First-principles data

Task: estimate the LAK result for Ge4Mo2VZr3 (Amm2, No. 38) (remark: doubtful: it includes the strain energy of another functional's geometry).
Answer: formation energy -0.51 eV/atom

Task: estimate the TM result for NiPtY (P-62m, No. 189) (remark: doubtful: it includes the strain energy of another functional's geometry).
Answer: formation energy -0.71 eV/atom

Task: estimate the HSE06 result for BrCoTe (Pmmn, No. 59) (remark: doubtful: it includes the strain energy of another functional's geometry).
Answer: formation energy -0.37 eV/atom

Task: estimate the r²SCAN result for TiVS2 (P-31m).
Answer: formation energy -1.29 eV/atom

Q: What does WC give for AlCu2Ta (P4mm, No. 99) (remark: doubtful: it includes the strain energy of another functional's geometry)?
A: The formation energy is -0.13 eV/atom.

Task: estimate the PBEsol result for C14 TiZn2.
Answer: formation energy -0.22 eV/atom

Task: estimate the r²SCAN result for LaRu (P6_3/mmc, No. 194).
Answer: formation energy -0.24 eV/atom

Task: estimate the HSE06 result for AlLiS2 (I-42d, No. 122).
Answer: formation energy -1.41 eV/atom

Q: What does LDA give for AuCl6CuRb2 (I4/mmm, No. 139) (remark: doubtful: it includes the strain energy of another functional's geometry)?
A: The formation energy is -1.27 eV/atom.

Q: What does HSE06 give for Ga3Sr2 (Cmcm, No. 63) (remark: doubtful: it includes the strain energy of another functional's geometry)?
A: The formation energy is -0.48 eV/atom.

Q: What does HSE06 give for MgRh2Zn2 (P4/mbm, No. 127) (remark: doubtful: it includes the strain energy of another functional's geometry)?
A: The formation energy is -0.52 eV/atom.

Q: What does SevenNet-l3i5 (machine-learned potential) give for Ca4Mg (P-42_1c, No. 114)?
A: The formation energy is 0.03 eV/atom.

Q: What does LAK give for BaMgO2 (P3_121, No. 152)?
A: The formation energy is -2.88 eV/atom.

Q: What does HSE06 give for MgO5V2 (Cmcm, No. 63)?
A: The formation energy is -2.72 eV/atom.

Q: What does HSE06 give for Co2NiPt3Si6 (Pm, No. 6) (remark: doubtful: it includes the strain energy of another functional's geometry)?
A: The formation energy is -0.52 eV/atom.

Q: What does HSE06 give for InPtU (P-62m, No. 189) (remark: doubtful: it includes the strain energy of another functional's geometry)?
A: The formation energy is -0.97 eV/atom.

Q: What does LAK give for GaN2Y (P3_121, No. 152) (remark: doubtful: it includes the strain energy of another functional's geometry)?
A: The formation energy is -1.11 eV/atom.

Task: estimate the HSE06 result for Pb4S3Te (Fmmm, No. 69).
Answer: formation energy -0.49 eV/atom

Q: What does WC give for Rh3Ta (P6_3/mmc, No. 194) (remark: doubtful: it includes the strain energy of another functional's geometry)?
A: The formation energy is -0.60 eV/atom.

Task: estimate the PET-OMat-S (machine-learned potential) result for Ba2Ge4PbRh2Sn (Amm2, No. 38).
Answer: formation energy -0.50 eV/atom

Q: What does r²SCAN give for Be2Se5TeZn4 (Cm, No. 8)?
A: The formation energy is -0.75 eV/atom.

Task: estimate the SevenNet-l3i5 (machine-learned potential) result for RbNaMgO2 (C2/c).
Answer: formation energy -1.74 eV/atom

Q: What does PBEsol give for IrMgZn (Imma, No. 74)?
A: The formation energy is -0.31 eV/atom.

Q: What does r2SCAN+SOC give for SrIrIn2 (Cmcm) (remark: doubtful: it includes the strain energy of another functional's geometry)?
A: The formation energy is -0.51 eV/atom.

Q: What does r²SCAN give for Ge2Pd2PtSiTi3 (Amm2, No. 38)?
A: The formation energy is -0.82 eV/atom.

When Ga2Ru (Fddd) is measured, the formation enthalpy is -123 kJ/mol (give or take 0.017, by direct synthesis calorimetry).
Task: estimate the PBEsol result for Ga2Ru (Fddd, No. 70).
Answer: formation energy -0.45 eV/atom

Task: estimate the LDA result for Mg4Se5Zn (R3m, No. 160) (remark: doubtful: it includes the strain energy of another functional's geometry).
Answer: formation energy -1.12 eV/atom

Task: estimate the SCAN+rVV10 result for As4O4Se3 (Amm2, No. 38) (remark: doubtful: it includes the strain energy of another functional's geometry).
Answer: formation energy -0.48 eV/atom

Task: estimate the r²SCAN result for Ge3Pd2Sc2 (Cmcm, No. 63).
Answer: formation energy -0.78 eV/atom

Task: estimate the PBEsol result for SrCa3Pt2Cu2Al8 (Cm).
Answer: formation energy -0.58 eV/atom

Q: What does PET-MAD-S 1.6 (machine-learned potential) give for N5NbTa3 (Cm, No. 8)?
A: The formation energy is -1.28 eV/atom.

Task: estimate the r²SCAN result for V9Ir (C2/m).
Answer: formation energy -0.25 eV/atom